Formula & Space group & Case & Method & Remark & Result & experimental value \\
\hline
trigonal NiSn5Y3 & #157 & V(Sn)⁰ defect (9-fold site), cell size N_atoms = 27 & DFT-HSE06 & - & density of states N(E) averaged over approximately EF ± 0.4 eV 0.454 states/eV per atom & - \\
tetragonal AlTi2W (110) & #123 & 6.8-Å-thick slab & DFT-PBEsol & - & density of states N(E) averaged over approximately EF ± 0.2 eV 1.234 states/eV per atom & - \\
tetragonal As2GaNi7 (100) & #139 & 5.4-Å-thick slab & r²SCAN+rVV10 & doubtful: the cells may differ in a second way, such as a distortion that only some of them made, so their differences needn't come from the stated change & density of states N(E) averaged over approximately EF ± 0.2 eV 0.708 states/eV per atom & - \\
tetragonal AlFe3 & #139 & - & EAM (force field) & - & mean atomic volume 12.5 Å³ per atom & - \\
monoclinic AgBaLaS3 & #11 & - & BLYP & doubtful: it includes the strain energy of another functional's geometry & formation enthalpy -1.75 eV per atom & - \\
trigonal HfSe2Te2Ti & #156 & Sb(Te) defect (site 1 of 4), on 1 of 12 sublattice sites & rVV10 & - & substitutional energy 1.19 eV & - \\
tetragonal Ga5Mg2 & #139 & V(Mg)⁰ defect, Mg-rich environment, 28 atoms per supercell & SevenNet-0 (machine-learned potential) & - & defect formation enthalpy ΔHf 0.59 eV & - \\
Mg4Cd6SeS3Te6 & C2 & - & DFT-r2SCAN & - & mh* (harmonic average over directions) 0.401 m₀; enthalpy of mixing ΔH_mix from the I-4m2 end members Mg2Cd3Se2Te3 and Mg2Cd3S2Te3 0.510 meV per atom & - \\
tetragonal SeSn (110) & #87 & 12.1-Å-thick slab & DFT-r2SCAN & - & conduction band minimum below the vacuum level 3.92 eV & SeSn (orthorhombic (GeS-type, Pnma)): electron affinity 4.03 eV ((100) face, photoemission plus optical absorption) \\
AlGaSc & - & (001)-cut slab, approximately 8 Å thick, indexed in the unit cell of the ordered structure & DFT-PBEsol & - & workfunction 3.39 eV & - \\
Cs2TiClBr5 & I4mm & (100) surface, 3.7 Å film & DFT (LDA) & - & calculated direct gap Eg,dir 1.734 eV & - \\
tetragonal CdCoOS (101) & #129 & 10.2-Å-thick slab & DFT-HSE06 & - & VBM depth below vacuum 5.82 eV & - \\
GaAlSb2 & Pmn21 & - & LAK & - & electron effective mass 0.17 m₀ & - \\
orthorhombic CuGeO3 & #51 & freestanding sheet, 1-layer slab & rVV10 & not the ground state; doubtful: the run may have ended in a false, metastable or unconverged electronic or spin state & workfunction 6.46 eV & - \\
tetragonal BiMg4Pd5 & #123 & - & DFT-PBEsol & - & formation enthalpy -0.60 eV per atom & - \\
orthorhombic AuCaSr2 (100) & #62 & 11.9-Å-thick slab & MS-PBEl & doubtful: it includes the strain energy of another functional's geometry & surface energy per unit area 0.53 J m-2 & - \\
Ga5Al3AsSb7 & Pmm2 & neutral Ga vacancy (site 2 of 3), 32-atom cell, from the pure elements & DFT (LDA) & doubtful: it includes the strain energy of another functional's geometry & defect formation enthalpy ΔHf 2.07 eV & - \\
monoclinic CoGe4NiRu2 (010) & #8 & 3.7-Å-thick slab & HSEsol & - & density of states N(E) averaged over approximately EF ± 0.2 eV 0.561 states/eV per atom & - \\
orthorhombic SSe2Sr3 (010) & #71 & 9.2-Å-thick slab & DFT-HSE06 & - & conduction band minimum below the vacuum level 1.73 eV & - \\
tetragonal S4TiV & #109 & - & DFT-r2SCAN & - & formation enthalpy -1.13 eV per atom & - \\
monoclinic Hf2NbSi4Ta3W2 & #6 & - & DFT-r2SCAN & - & mean nearest-neighbour (NN) distance of tantalum for a coordination number of 15 3.025 Å; mean nearest-neighbour (NN) distance of niobium for a coordination number of 15 3.026 Å & - \\
tetragonal Ga2SbY & #123 & As(Sb) defect, on 1 of 8 sublattice sites & DFT-r2SCAN & - & density of states N(E) averaged over approximately EF ± 0.4 eV 0.345 states/eV per atom & - \\
rhombohedral GaLiMn2O6 & #146 & V(Li)⁰ defect, cell size N_atoms = 40 & DFT-r2SCAN & - & calculated largest gap near EF 1.153 eV; calculated energy gap between occupied and unoccupied states 0.000 eV & - \\
Ti4C3Bi & R-3m & (11-20) surface, 4.7 Å film & r²SCAN+SOC & - & surface energy per unit area 2.43 J m-2 & - \\